{"formula": "rhombohedral Y₆WO₁₂", "sg": "R3̄, #148", "case": "biaxially strained by -1.5% in the (112̄0) plane", "expt.": "unstrained Y6WO12 (R-3): volume 13.45 Å³/atom (diffraction)", "xc": "r2SCAN", "V/N [Å³ per atom]": 13.3}
{"formula": "CsKOsO4", "sg": "I-4", "xc": "r2SCAN", "calculated band gap [eV]": 1.65}
{"formula": "rhombohedral NaOsF₆", "sg": "R3̄m, #166", "xc": "SevenNet-l3i5 (machine-learned potential)", "V/N [Å³ per atom]": 14.4}
{"formula": "Ti4C2SnP", "sg": "P-6m2", "xc": "PBEsol", "compression modulus [GPa]": 169}
{"formula": "wurtzite lithium iodide", "expt.": "LiI (Fm-3m): volume 27.00 Å³/atom (diffraction)", "xc": "PBEsol", "V/N [Å³ per atom]": 31.8}
{"formula": "LiY2C3O9F", "sg": "P-6m2", "xc": "RS-DDH", "calculated band gap [eV]": 7.62}
{"formula": "Pb3SeTe2", "sg": "Immm", "case": "+2% biaxial strain in the (001) plane, other dimensions held", "xc": "BEEF-vdW", "calculated band gap [eV]": 0.76}
{"formula": "tetragonal LuSc₂InN₄", "sg": "P4/mmm, #123", "xc": "PBEsol", "calculated minimum direct band gap [eV]": 0.440}
{"formula": "tetragonal Ba₄SrO₅", "sg": "I4/m, #87", "xc": "HSE06", "calculated minimum direct band gap [eV]": 3.485}
{"formula": "triclinic CdTlF₆", "sg": "P1̄, #2", "xc": "r2SCAN+D3(BJ)+SOC", "remark": "doubtful: it includes the strain energy of another functional's geometry", "E_f [eV/atom]": -1.81}
{"formula": "trigonal Ga₆PAs₄Sb", "sg": "P3m1, #156", "xc": "PBEsol", "V/N [Å³ per atom]": 23.2}
{"formula": "rutile tin dioxide", "case": "biaxially strained by +0.75% in the (100) plane", "expt.": "unstrained SnO2 (rutile, P42/mnm): highest zone-centre phonon 782 cm⁻¹ (single crystal, B2g)", "xc": "HSE06", "remark": "without LO-TO splitting", "maximum zone-center phonon frequency (no LO-TO splitting) [1/cm]": 770}
{"formula": "tetragonal KHI₂", "sg": "I4/mcm, #140", "xc": "r2SCAN+D3(BJ)", "V/N [Å³ per atom]": 33.5}
{"formula": "Mo3AlGa2Sb3", "sg": "Fmm2", "xc": "r2SCAN", "DOS within ~0.2 eV of EF [states/eV per atom]": 0.104}
{"formula": "rhombohedral KAgF₆", "sg": "R3̄m, #166", "case": "pressure: 4.5 GPa", "xc": "r2SCAN", "remark": "doubtful: two programs disagree under PBEsol", "volume change [%]": -12.11}
{"formula": "alpha-N", "sg": "Pa-3", "xc": "HSE06+D3", "remark": "doubtful: the result may have an error that comes from the set-up or the analysis", "lowest optical-branch frequency at the BZ center (negative for an imaginary mode) [1/cm]": -31.98}